First-principles data

Within LDA, Pt$_{3}$Al$_{7}$ in Im$\bar{3}$m, No. 229 (remark: doubtful) is found to have a density of states within about 0.4 eV of the Fermi energy of 0.258 states/eV per atom.
Within GFN1-xTB (tight binding), GaB$_{5}$N$_{3}$P$_{3}$ in Amm2, No. 38 (at 1.5 GPa) is found to have a density of states within about 0.4 eV of the Fermi energy of 0.047 states/eV per atom.
Within PBE+D3(BJ), WTi$_{2}$NbS$_{8}$ in P$\bar{6}$m2, No. 187 (remark: doubtful: the average over energy may be far from the value at the Fermi level itself, and can even change the other way) is found to have a density of states within about 0.4 eV of the Fermi energy of 0.390 states/eV per atom.
Hf$_{5}$C$_{5}$O$_{2}$ in C2/m, No. 12 (on the lattice of Hf5N5O2) was studied in r2SCAN, where its density of states within about 0.4 eV of the Fermi energy equals 0.198 states/eV per atom.
Within r2SCAN+SOC, Ta$_{7}$NbC$_{2}$N$_{2}$ in Pm, No. 6 (-3.6% biaxial strain in the (010) plane) is found to have a density of states within about 0.4 eV of the Fermi energy of 0.342 states/eV per atom.
In$_{6}$PAs$_{2}$Sb$_{3}$ in Cm, No. 8 (+1% biaxial strain in the (100) plane, other dimensions held) was studied in PBE, where its density of states within about 0.4 eV of the Fermi energy equals 0.444 states/eV per atom, its energy difference ΔE with respect to the unstrained lattice equals 0.859 meV per atom and its average in-plane normal stress (+ tensile, − compressive) equals 0.890 GPa.
Within revPBE, TiTa$_{2}$NbO$_{8}$ in Cmmm, No. 65 (at 4 GPa) is found to have a density of states within about 0.4 eV of the Fermi energy of 0.537 states/eV per atom.
Within PBEsol, WVS2Se2 in P3m1 is found to have a density of states within about 0.4 eV of the Fermi energy of 0.342 states/eV per atom, a spin polarisation near the Fermi level of -16.51 % and a largest on-site spin moment of 0.630 μB.
FePdOSe in Pm, No. 6 was studied in r2SCAN, where its density of states within about 0.4 eV of the Fermi energy equals 0.659 states/eV per atom.
orthorhombic AgCuAs2S2 in Pmn21 (biaxial ε∥ = -1%, (010) plane) was studied in PBE, where its density of states within about 0.4 eV of the Fermi energy equals 0.089 states/eV per atom, its energy difference ΔE with respect to the unstrained lattice equals 1.302 meV per atom and its average in-plane normal stress (+ tensile, − compressive) equals -0.904 GPa.
Ni (nickel) (spins ferromagnetic) was studied in PBE, where its density of states within about 0.4 eV of the Fermi energy equals 1.523 states/eV per atom, its spin polarisation near the Fermi level equals -69.88 % and its largest on-site spin moment equals 0.718 μB. Experiment gives Ni (Fm-3m) an ordered moment of 0.62 μB (for Ni, neutron scattering).
V$_{5}$B$_{2}$Si in I4/mcm, No. 140 (+1% biaxial strain in the (001) plane) was studied in TPSS, where its density of states within about 0.4 eV of the Fermi energy equals 0.485 states/eV per atom.
Within PW91, Pd$_{3}$Au$_{2}$CuSn$_{6}$ in P$\bar{3}$m1, No. 164 is found to have a density of states within about 0.4 eV of the Fermi energy of 0.404 states/eV per atom.
Within PBEsol, Zr$_{4}$Nb$_{2}$CN$_{5}$ in Pm, No. 6 (+2% biaxial strain in the (100) plane) is found to have a density of states within about 0.4 eV of the Fermi energy of 0.353 states/eV per atom, an energy difference ΔE with respect to the unstrained lattice of 14.20 meV per atom and an average in-plane normal stress (+ tensile, − compressive) of 9.799 GPa.
NbWMo$_{2}$S$_{8}$ in P3m1, No. 156 was studied in GFN1-xTB (tight binding), where its density of states within about 0.4 eV of the Fermi energy equals 0.235 states/eV per atom.
Within r2SCAN+rVV10, Nb$_{3}$Pt$_{2}$Al$_{7}$ in Fmmm, No. 69 (on the lattice of Nb3Ni2Al7) is found to have a density of states within about 0.4 eV of the Fermi energy of 0.638 states/eV per atom.
MnPd in P4/mmm was studied in PBE, where its density of states within about 0.4 eV of the Fermi energy equals 0.487 states/eV per atom and its largest on-site spin moment equals 3.615 μB. In experiments on MnPd (CuAuI type, P4/mmm), the ordered moment is 4.4 μB (for Mn, 298 K, neutron diffraction).
Within PBEsol, La$_{3}$TiSc$_{2}$O$_{9}$ in Cmmm, No. 65 is found to have a density of states within about 0.4 eV of the Fermi energy of 0.390 states/eV per atom, a spin polarisation near the Fermi level of 13.47 % and a largest on-site spin moment of 0.321 μB.
Within PBEsol, TaC (tantalum(IV) carbide) in P3m1, No. 156 is found to have a density of states within about 0.4 eV of the Fermi energy of 0.420 states/eV per atom.
Cu4GaTaO8 in I-4m2 was studied in LDA (remark: doubtful: the run may have ended in a false, metastable or unconverged electronic or spin state), where its density of states within about 0.4 eV of the Fermi energy equals 0.601 states/eV per atom and its largest on-site spin moment equals 0.000 μB.
Ti2TaVO8 in Pmm2 (+4.5% shear strain between [100] and [001]) was studied in PBE, where its density of states within about 0.4 eV of the Fermi energy equals 0.262 states/eV per atom, its spin polarisation near the Fermi level equals 48.02 % and its largest on-site spin moment equals 1.508 μB.
TlCrF$_{3}$ in Pm$\bar{3}$m, No. 221 was studied in PBE, where its density of states within about 0.4 eV of the Fermi energy equals 0.217 states/eV per atom, its spin polarisation near the Fermi level equals 97.54 % and its largest on-site spin moment equals 3.738 μB.
Within PBE, an atomically thin sheet of LiF$_{2}$ (on the lattice of AgF2) (remark: doubtful) is found to have a density of states within about 0.4 eV of the Fermi energy of 0.207 states/eV per atom.
Within r2SCAN, W$_{3}$MoSe$_{2}$Te$_{6}$ in Pm, No. 6 (+1% biaxial strain in the (001) plane) is found to have a density of states within about 0.4 eV of the Fermi energy of 0.257 states/eV per atom.